| Crystal | Space group | Case | Functional | Remark | Result | measured |
|---|---|---|---|---|---|---|
| 2H-NbSe2 | P63/mmc | Sb substituting for Nb, 1 in 8 | rVV10 | - | lattice parameter along the a axis 3.569 Å; lattice parameter c 12.91 Å; average distance from the dopant site to its 6 nearest neighbors 2.814 Å; volume change per atom 3.043 % | - |
| orthorhombic perovskite zinc metagermanate | - | Ag_Ge, 1 in every 8 substituted | r²SCAN | - | lattice parameter along the a axis 5.090 Å; lattice parameter b 7.430 Å; lattice parameter c 5.016 Å; average distance from the dopant site to its 6 nearest neighbors 2.067 Å; volume change per atom 2.396 % | - |
| BaAsF | Cmcm | - | r²SCAN | - | lattice parameter along the a axis 4.513 Å; lattice parameter b 14.75 Å; lattice parameter c 4.331 Å; crystal density 5.329 g/cm3; mean nearest-neighbour distance 2.599 Å; minimum atomic pair distance r_min 2.489 Å | - |
| HfTiSi2O8 | Pm | Zr_Hf, 1 in every 4 substituted | GGA-PBEsol | - | lattice parameter along the a axis 4.411 Å; lattice parameter b 2.893 Å; lattice parameter c 9.025 Å; average distance from the dopant site to its 6 nearest neighbors 2.056 Å; volume change per atom 0.166 % | - |
| SrY2Ag2Al7 | C2/m | - | r²SCAN | - | lattice parameter along the a axis 9.727 Å; lattice parameter b 5.616 Å; lattice parameter c 9.406 Å | - |
| MgTaCu4 | F-43m | - | r²SCAN | - | lattice parameter along the a axis 6.881 Å; crystal density 9.367 g/cm3; mean nearest-neighbour distance 2.571 Å; mean separation ⟨d⟩ between magnesium and its 16 closest neighbors 2.885 Å | - |
| dizirconium silicide | I4/mcm | - | r²SCAN | - | lattice parameter along the a axis 6.630 Å; lattice parameter c 5.296 Å | a = 6.612, c = 5.294 Å (diffraction) |
| NH4At | P-43m | - | HSE | - | lattice parameter along the a axis 4.463 Å; crystal density 4.260 g/cm3; mean nearest-neighbour distance 1.331 Å; minimum atomic pair distance r_min 1.030 Å | - |
| NiAu4Ag | P4/mmm | - | r²SCAN | - | lattice parameter along the a axis 2.900 Å; lattice parameter c 11.64 Å; crystal density 16.20 g/cm3; mean nearest-neighbour distance 2.768 Å; mean separation ⟨d⟩ between gold and its 12 closest neighbors 2.869 Å | - |
| CuSiO3 | Pmma | P substituting for Si, 25% P | r2SCAN+D3(BJ) | not the ground state | lattice parameter along the a axis 8.855 Å; lattice parameter b 2.827 Å; lattice parameter c 4.540 Å; average distance from the dopant site to its 4 nearest neighbors 1.553 Å; volume change per atom 1.389 % | - |
| Mn2CoAl | F-43m | Au_Co, 12.5% Au doping | r²SCAN | - | lattice parameter along the a axis 5.971 Å; average distance from the dopant site to its 8 nearest neighbors 2.677 Å; volume change per atom 3.293 % | - |
| TiFeIrGa | F-43m | Pd substituting for Ir, 1 in 8 | r²SCAN | doubtful | lattice parameter along the a axis 5.969 Å; average distance from the dopant site to its 8 nearest neighbors 2.592 Å; volume change per atom 0.640 % | - |
| ε-dititanium nitride | - | In_Ti, 1 in every 16 substituted | r²SCAN | - | lattice parameter along the a axis 4.976 Å; lattice parameter c 3.044 Å; average distance from the dopant site to its 3 nearest neighbors 2.344 Å; volume change per atom 2.272 % | - |
| Hf4NiAl | I422 | Ge substituting for Al, 1 in 4 | r²SCAN | - | lattice parameter along the a axis 6.654 Å; lattice parameter c 5.079 Å; average distance from the dopant site to its 2 nearest neighbors 2.573 Å; volume change per atom -0.364 % | - |
| antiperovskite Co3AlC | - | Si_Al, 25% Si doping | r²SCAN | - | lattice parameter along the a axis 3.676 Å; average distance from the dopant site to its 12 nearest neighbors 2.579 Å; volume change per atom -0.753 % | - |
| CaMnRuSi2 | I-4m2 | Al_Si, 1 in every 10 substituted | r²SCAN | - | lattice parameter along the a axis 4.013 Å; lattice parameter c 10.51 Å; average distance from the dopant site to its 5 nearest neighbors 2.507 Å; volume change per atom 1.232 % | - |
| gallium(II) oxide | Immm | - | HSE | - | lattice parameter along the a axis 3.315 Å; lattice parameter b 3.938 Å; lattice parameter c 8.263 Å; crystal density 5.278 g/cm3; mean nearest-neighbour distance 1.946 Å; minimum atomic pair distance r_min 1.946 Å | - |
| lead diselenide | I4/mcm | - | GGA-PBEsol | - | lattice parameter along the a axis 6.373 Å; lattice parameter c 7.738 Å | a = 6.427, c = 7.703 Å (powder X-ray diffraction) |
| HfPdZn4 | P6/mmm | - | r²SCAN | - | lattice parameter along the a axis 4.277 Å; lattice parameter c 5.741 Å | - |
| Sr3Sn2O7 | Cmcm | S substituting for O (site 2 of 4), 1 in 14 | r²SCAN | - | lattice parameter along the a axis 20.45 Å; lattice parameter b 5.954 Å; lattice parameter c 5.966 Å; average distance from the dopant site to its 2 nearest neighbors 2.366 Å; volume change per atom 5.894 % | - |
| ordered AlP0.5As0.5 | P1 | - | r²SCAN | - | lattice parameter along the a axis 3.933 Å; lattice parameter b 6.813 Å; lattice parameter c 13.51 Å | - |
| ZrPtSe2Te2 | P3m1 | P substituting for Se (next to 3 Zr), 1 in 8 | r2SCAN+D3(BJ) | - | lattice parameter along the a axis 3.871 Å; lattice parameter c 11.63 Å; average distance from the dopant site to its 3 nearest neighbors 2.553 Å; volume change per atom -2.108 % | - |
| USbTe | P4/nmm | Hf substituting for U, 1 in 8 | GGA-PBEsol | - | lattice parameter along the a axis 4.230 Å; lattice parameter c 8.804 Å; average distance from the dopant site to its 9 nearest neighbors 3.071 Å; volume change per atom -1.080 % | - |
| NiZnGa | P4_2/mmc | - | r²SCAN | - | lattice parameter along the a axis 4.135 Å; lattice parameter c 5.170 Å | - |